PBE run on Ga₃N₂As (I-4m2), -3% (100) biaxial strain finished: density of electronic states g(E) within roughly 0.2 eV on either side of the Fermi level = 0.091 states/eV per atom, E_strained − E_unstrained = 19.83 meV per atom, half-trace of the in-plane stress tensor (compression negative) = -7.037 GPa
r2SCAN+rVV10 run on Ga₂AlPSb₂ (P3m1) finished: density of electronic states g(E) within roughly 0.2 eV on either side of the Fermi level = 0.029 states/eV per atom
r²SCAN run on FeCo₃ (Pm-3m) finished: density of electronic states g(E) within roughly 0.2 eV on either side of the Fermi level = 0.588 states/eV per atom, avg. Fermi velocity v_F = 4.745 10⁵ m/s, spin polarisation in the vicinity of the Fermi level = -57.89 %, Hill shear modulus = 68.79 GPa, aggregate Young's modulus Y (VRH) = 185.2 GPa, C11 = 232.6 GPa
PBE run on CrMoN₂ (P-3m1) (remark: doubtful) finished: density of electronic states g(E) within roughly 0.2 eV on either side of the Fermi level = 0.684 states/eV per atom, avg. Fermi velocity v_F = 4.330 10⁵ m/s
PBE run on L12 Ni3Fe (Pm-3m) finished: density of electronic states g(E) within roughly 0.2 eV on either side of the Fermi level = 0.754 states/eV per atom, spin polarisation in the vicinity of the Fermi level = -58.61 %, Hill shear modulus = 97.46 GPa, aggregate Young's modulus Y (VRH) = 250.9 GPa, C11 = 279.7 GPa, C12 = 155.0 GPa; vs lab value: C11 = 246 GPa (298 K), C12 = 153.8 GPa (rectangular parallelepiped resonance)
PBE run on Sb₂S₂Te (I4/mmm), under 3 GPa (remark: doubtful) finished: density of electronic states g(E) within roughly 0.2 eV on either side of the Fermi level = 0.123 states/eV per atom
rev-vdW-DF2 run on NbWS₂Se₂ (P-6m2), (0001)-plane biaxial strain: +3%, cell clamped out of plane finished: density of electronic states g(E) within roughly 0.2 eV on either side of the Fermi level = 0.458 states/eV per atom
PBEsol+U run on Ba₂TiRuO₆ (Amm2), +1.5% (001) biaxial strain (remark: doubtful) finished: density of electronic states g(E) within roughly 0.2 eV on either side of the Fermi level = 0.392 states/eV per atom, spin polarisation in the vicinity of the Fermi level = 11.26 %, maximum spin magnetic moment on a single atom = 0.233 Bohr magnetons, E_strained − E_unstrained = 5.821 meV per atom, half-trace of the in-plane stress tensor (compression negative) = 5.045 GPa
LDA run on HfSiTe (P4/nmm), +1.5% uniaxial strain along [110] finished: density of electronic states g(E) within roughly 0.2 eV on either side of the Fermi level = 0.154 states/eV per atom
PBEsol run on cubic vanadium carbide finished: density of electronic states g(E) within roughly 0.2 eV on either side of the Fermi level = 0.552 states/eV per atom, avg. Fermi velocity v_F = 4.738 10⁵ m/s, Hill shear modulus = 222.6 GPa, aggregate Young's modulus Y (VRH) = 543.3 GPa, C11 = 694.4 GPa, C12 = 138.4 GPa; vs lab value: shear modulus = 159 GPa, Young's modulus = 434 GPa (B1)
PBEsol run on Mn₂CoNiGe₂ (P-6m2), -1.5% (0001) biaxial strain finished: density of electronic states g(E) within roughly 0.2 eV on either side of the Fermi level = 0.779 states/eV per atom, spin polarisation in the vicinity of the Fermi level = -16.91 %, maximum spin magnetic moment on a single atom = 2.376 Bohr magnetons, E_strained − E_unstrained = 7.940 meV per atom, half-trace of the in-plane stress tensor (compression negative) = -6.825 GPa
PBE run on MnFeCo₃Ni₃ (P-4m2), +2% (001) biaxial strain finished: density of electronic states g(E) within roughly 0.2 eV on either side of the Fermi level = 1.077 states/eV per atom, spin polarisation in the vicinity of the Fermi level = -25.36 %, maximum spin magnetic moment on a single atom = 2.976 Bohr magnetons, E_strained − E_unstrained = 4.726 meV per atom, half-trace of the in-plane stress tensor (compression negative) = 3.156 GPa
LDA run on Ag₂CuSn (P-6m2), under 4 GPa finished: density of electronic states g(E) within roughly 0.2 eV on either side of the Fermi level = 0.321 states/eV per atom
PBEsol run on TiGe (P63/mmc) finished: density of electronic states g(E) within roughly 0.2 eV on either side of the Fermi level = 0.277 states/eV per atom, avg. Fermi velocity v_F = 3.131 10⁵ m/s
PBE run on NbSiCSn (R3m), under 3 GPa finished: density of electronic states g(E) within roughly 0.2 eV on either side of the Fermi level = 0.718 states/eV per atom
r²SCAN run on Pb₂GeSi (R3m), cell parameters taken from Sn₂GeSi (remark: doubtful) finished: density of electronic states g(E) within roughly 0.2 eV on either side of the Fermi level = 0.057 states/eV per atom
PBEsol run on AlTaS4 (Cmmm) finished: density of electronic states g(E) within roughly 0.2 eV on either side of the Fermi level = 0.160 states/eV per atom
WC+SOC run on CoPtSi₄ (P4/mmm) finished: density of electronic states g(E) within roughly 0.2 eV on either side of the Fermi level = 0.216 states/eV per atom
PBEsol run on La₂Ag₄ZnGa (R-3m) finished: density of electronic states g(E) within roughly 0.2 eV on either side of the Fermi level = 0.522 states/eV per atom
r²SCAN run on YPt₂Ga₂ (I4/mmm), -4.5% (110) biaxial strain finished: density of electronic states g(E) within roughly 0.2 eV on either side of the Fermi level = 0.459 states/eV per atom
PBE run on Ta₂CrC₃ (Immm), (001)-plane biaxial strain: +2%, cell clamped out of plane finished: density of electronic states g(E) within roughly 0.2 eV on either side of the Fermi level = 0.257 states/eV per atom, spin polarisation in the vicinity of the Fermi level = -3.81 %, maximum spin magnetic moment on a single atom = 2.537 Bohr magnetons
PBE+D3(BJ) run on WPI (P-6m2), under 2 GPa finished: density of electronic states g(E) within roughly 0.2 eV on either side of the Fermi level = 0.509 states/eV per atom
PBEsol run on Hf2ZrBC2 (P3m1) finished: density of electronic states g(E) within roughly 0.2 eV on either side of the Fermi level = 0.241 states/eV per atom
PW91 run on CaGeCO (P3m1) finished: density of electronic states g(E) within roughly 0.2 eV on either side of the Fermi level = 0.939 states/eV per atom, avg. Fermi velocity v_F = 1.681 10⁵ m/s